Simulation summary

According to r2SCAN, the Ga4PtRhLi2(10-10) surface in R-3m (3.8 Å thick film) has an E_vac − EF of 3.83 eV.

According to MACE-MPA-0 (machine-learned potential), a neutral lanthanum vacancy defect (v_La) in hexagonal La2O2S (30-atom host supercell, chemical potentials taken from the elemental phases) has a formation energy E_f of 8.96 eV.

According to GW (G0W0 from PBE), pyrite-type SnO2 has a calculated energy gap of 1.67 eV. In the lab, SnO2 (tetragonal) shows a band gap of 3.6 eV (bulk value).

At the PBE level, the Ru3NbTa2(110) surface in P4/mmm (8.7 Å thick film) shows an average distance from each atom to its closest neighbor of 2.638 Å, a slab thickness between the outermost nuclei of 6.806 Å and a minimum nearest-neighbour distance of 2.547 Å.

According to PBE+D3(BJ), Sn2TiS3Se3 in R3 has a calculated energy gap of 0.00 eV.

According to HSEsol, the Zn4MgO5(100) surface in C2/m (17.4 Å thick film) has a calculated lowest direct bandgap of 1.176 eV. Experimentally, Zn0.8Mg0.2O (alloy, Fm-3m) has a smallest direct gap of 4.73 eV (film, abstract says band gap).

According to PBE, GaSrLi3Te4 in P-43m has a unit-cell edge length a of 6.604 Å.

According to PBEsol, the (11-20) surface of LaTiAl4 in P6/mmm (6.7 Å film) has an E_surf of 1.26 J m⁻².

At the PBE level, the (11-20) surface of AgInTe2 in R3m (4.7 Å film) shows an average distance from each atom to its closest neighbor of 2.747 Å, a slab thickness between the outermost nuclei of 3.261 Å and a minimum nearest-neighbour distance of 2.726 Å.

At the optB88-vdW level, a neutral Ba vacancy in cubic BaTiO3 in Pm-3m (40-atom cell) shows a net μ_spin per cell of 0.009 μ_B and a maximum site-projected spin moment of 0.000 μ_B.

At the PBEsol level, the (10-10) surface of Sn3SSe2 in P-3m1 (7.2 Å film) shows an average distance from each atom to its closest neighbor of 2.714 Å, a slab thickness between the outermost nuclei of 6.582 Å and a minimum nearest-neighbour distance of 2.644 Å.

According to r2SCAN, a magnesium-for-indium substitution (Mg_In) (site 2 of 2) in Ga3In2Sb5 in Cm (site fraction 1/6) has a unit-cell edge length a of 7.693 Å, a unit-cell parameter b of 4.449 Å, a c of 18.42 Å, a mean dopant–neighbour distance over the 4 closest atoms of 2.748 Å and a change in cell volume per atom of -0.906 %.

At the r2SCAN level, Al3InO6 in R3 shows an average volume per atom of 9.4 Å3/atom.

According to r²SCAN+rVV10, MoO3 in P6/mmm has an enthalpy of formation of -1.97 eV atom⁻¹. As measured, MoO3 (Pnma) has a formation enthalpy of -770 kJ/mol (298 K).

According to LDA, the NaTl-type ZnLi(111) surface (7.1 Å thick film) (remark: doubtful) has a N(E) within ~0.2 eV of EF of 0.329 states/eV per atom.

At the LDA level, the neutral hydrogen interstitial (H_i) in rock-salt HfC (supercell size: 32 atoms) shows a N(E) within ~0.4 eV of EF of 0.147 states/eV per atom.